Compound; Space group; System; Functional; Remark; Average volume per atom [Å^3/atom]; experiment
L12 TaCo3; Pm-3m; pressure: 3 GPa; EAM (force field); -; 12.2; TaCo3 (Pm-3m) at ambient pressure: volume 12.36 Å³/atom (diffraction)
TlSnCrF7; Cmcm; -; PBE+U; -; 15.8; -
NaSnP; P63mc; +3% biaxial strain parallel to (10-10); r2SCAN; -; 26.8; -
Na6ZnCd2; C2/m; -; PET-MAD-S 1.6 (machine-learned potential); -; 28.5; -
Pd5NiTe6; P-3m1; -1.5% uniaxial strain parallel to [0001]; PBE; -; 21.3; -
TaWMo2Si8; Pmmm; -0.75% biaxial strain parallel to (100); PET-OMat-S (machine-learned potential); -; 13.8; -
CoCu; P-6m2; -; PBE; -; 11.4; -
NbAl; Cmmm; -; PBE; -; 16.8; -
MoCrSe6; Fm-3m; -; PET-OMat-S (machine-learned potential); -; 28.8; -
rock-salt TiN; Fm-3m; at 12 GPa; GFN1-xTB (tight binding); -; 8.8; TiN (Fm-3m) at ambient pressure: volume 9.49 Å³/atom (diffraction)
Ni9Sn2Sb; I4/mmm; +3% uniaxial strain parallel to [100]; r2SCAN; -; 12.7; -
thiospinel CuIr2S4; Fd-3m; -; PBE; -; 17.5; volume 17.05 Å³/atom (295 K, diffraction)
TaMo5; P2/m; +1.5% uniaxial strain parallel to [010]; EAM (force field); -; 16.0; -
Zn2PBr; R3m; -1% biaxial strain parallel to (0001); LDA; -; 21.6; -
cubic perovskite BaCrO3; -; -; LDA; not the ground state; 11.3; -
B-tantalum(V) oxide; C2/c; +1.5% biaxial strain parallel to (010); r2SCAN; -; 12.2; unstrained Ta2O5 (Pmmm): volume 12.73 Å³/atom (diffraction)
LaAu2Si2; I4/mmm; -1% biaxial strain parallel to (001); PET-MAD-S 1.6 (machine-learned potential); -; 19.3; unstrained LaAu2Si2 (I4/mmm): volume 19.15 Å³/atom (diffraction)
rutile NbO2; P42/mnm; -; r2SCAN; -; 11.8; NbO2 (I41/a): volume 11.59 Å³/atom (diffraction)
Ba2CaHf3O9; Amm2; +2.4% uniaxial strain parallel to [100]; PBE; -; 14.7; -
InAlO3; R3c; +0.75% biaxial strain parallel to (0001); SevenNet-0 (machine-learned potential); -; 10.7; -
PbGe; P63mc; +1.5% biaxial strain parallel to (11-20); PBEsol; -; 32.1; -
SiGe; R-3m; -; MACE-MPA-0 (machine-learned potential); -; 21.7; -
Sc2GaN3; P-3m1; -; PET-OMat-S+D3(BJ) (machine-learned potential); -; 10.7; -
Li2PdCrO4; C2/m; -; PBE+U; -; 9.8; -
InGa3N3As; P3m1; +1.2% uniaxial strain parallel to [0001]; GFN1-xTB (tight binding); -; 16.4; -
SiC3; Imm2; +3% uniaxial strain parallel to [100]; PET-OMat-S (machine-learned potential); -; 8.3; -
L12 Fe3Pd; Pm-3m; magnetic moments reversed on every other (111) plane; PBEsol; -; 11.8; Fe3Pd (Pm-3m): volume 13.91 Å³/atom (diffraction)
Cu2MgSiO4; P-3m1; at 9 GPa; SevenNet-0 (machine-learned potential); -; 10.2; -
InGa3O6; R3; -; PBE; -; 10.8; -
SiGe3O8; Pmmm; -; SevenNet-l3i5 (machine-learned potential); -; 9.3; -
Sc2CO5; Imm2; -; SevenNet-l3i5+D3(BJ) (machine-learned potential); -; 11.6; -
NiCu2Zn; P4/mmm; pressure: 12 GPa; PBE; -; 11.2; NiCu2Zn (P4/mmm) at ambient pressure: volume 12.01 Å³/atom (diffraction)